First-principles data

Formula  Space group  System  Functional  Result  experiment
Mg3FeSi2O8  Pmc21  -  r²SCAN+U, with HSE06's ε∞  highest optical phonon frequency for q → 0 including the nonanalytic term 1068 cm^-1; dielectric factor 1/ε∞ − 1/ε0 in the Fröhlich coupling 0.214  -
Sr₅Sn₂As₆ (0 1 0)  Pbam  -  r²SCAN+rVV10  surface energy σ 0.76 J m⁻²  -
Pb2In3Br7  Cmc21  (100) surface  DFT (r2SCAN)  ionization potential 5.89 eV  -
Pd2Al13  P-1  -  r²SCAN, for the best-conducting or the mean polarisation  first plasmon energy Ep (best-conducting or mean polarisation) 16.30 eV  -
NiGaAlO₄  Imma  gap: HSE06, wavelength: 279, period: 113, width: 34, height: 169  Meep, on r²SCAN with the gap of HSE06  WGP ER (λ = 279 nm) 0.6 dB; transmission of the wire grid at 279 nm 98 %  -
NaCuSe₂  P2₁/c  temperature: 600, bands: hse06, carriers: electrons, doping: 19  perturbation theory (r²SCAN)  high-frequency dielectric constant used as input to AMSET 12.3  -
CaSn(BO3)2  R-3  -  DFT (r2SCAN)  computed Kane energy at the minimum direct band gap 2.41 eV  -
stannite CuZn₂InS₄  -  -  BSE on r²SCAN  sulfur K-edge XANES linear dichroic signal 0.04 Mb; BSE depth of the lowest-energy S K-edge XAS peak below the CBM -2.1 eV  -
wurtzite AlN  P6₃mc  -  hybrid DFT (HSE06)  average volume per atom 10.4 Å^3/atom  volume = 10.43 Å³/atom (diffraction)
Ge(TeO3)2  P21/c  -  DFT (r2SCAN)  ω_max(Γ) without LO-TO splitting 798 cm^-1; fraction of the full-spectrum IR intensity in the strongest line between 770 and 1250 cm⁻¹ 1 %; IR intensity of the strongest mode between 770 and 1250 cm⁻¹ 56 km/mol per formula unit; ΣI_IR/V (770–1250 cm⁻¹) 0.418 km/mol per Å³; wavenumber of the most intense infrared band in the 770–1250 cm⁻¹ region 781 cm^-1  -
Hf₅CuSb₃ (112̄0)  P6₃/mcm  -  DFT (r2SCAN)  surface energy σ 1.44 J m⁻²  -
Sr₃AsP  P2₁/c  -  DFT (r2SCAN)  r2SCAN-BTE κl ∥ a at room temperature 1.54 W m-1 K-1; lattice thermal cond. κ_latt ∥ b (T = 300 K, r2SCAN, Boltzmann eq.) 1.15 W m-1 K-1; c-axis phonon thermal conductivity κph at room temperature (Boltzmann transport equation, r²SCAN meta-GGA) 1.49 W m-1 K-1; r2SCAN BTE mean free path Λ50 at 50% thermal conductivity accumulation at room temperature 23.0 nm; directionally averaged lattice thermal conductivity κl at room temperature for a monoisotopic composition (Peierls–Boltzmann equation, r2SCAN) 1.39 W m-1 K-1; r2SCAN BTE 4ph share of heat-carrying phonon scattering at room temperature 7.3 %  -